First-principles data

1. GeSi2 in Cm, +1.6% uniaxial strain along [010]: B3LYP (remark: doubtful: the step to a band edge, which was taken from another method's bands, may not hold here) calculated smallest direct gap 1.448 eV
2. TiSi2GeO8 in P-1, #2, under 12 GPa: PBE0 calculated smallest direct gap 4.329 eV
3. SnSiO4 in P63, #173, under 12 GPa: SCAN calculated smallest direct gap 3.689 eV
4. SnCaF6 in R-3, #148: HSE06@PBE calculated smallest direct gap 7.728 eV
5. Ta4Pb3Ba3S16 in C2/m, #12: DFT-HSE06 calculated smallest direct gap 2.710 eV
6. MoSi2 in P6222, #180, in the CrSi2 lattice: DFT-r2SCAN (remark: doubtful: the gap is so narrow that the bands may be crossed or inverted) calculated smallest direct gap 0.792 eV
7. clinopyroxene MgGeO3 in C2/c: HSE06@PBE calculated smallest direct gap 4.306 eV; vs measured: MgGeO3 (Pbca): optical gap = 5.68 eV (polycrystal, 295 K, diffuse reflectance)
8. Zn2HgCdS4 in P3m1, #156: PBEsol+D3 calculated smallest direct gap 0.523 eV
9. TlCl in Fm-3m, +2.25% uniaxial strain along [001], other dimensions held: GW (G0W0@PBE) calculated smallest direct gap 4.040 eV; vs measured: unstrained TlCl (Pm-3m): smallest direct gap = 3.42 eV
10. Ge2In2S5, atomically thin sheet: DFT-HSE06 calculated smallest direct gap 1.458 eV
11. SnTi2Ba3O9 in Amm2, #38: PBE0 calculated smallest direct gap 4.761 eV
12. SrCO3 in Pnma, #62: PBEsol+D3 calculated smallest direct gap 4.520 eV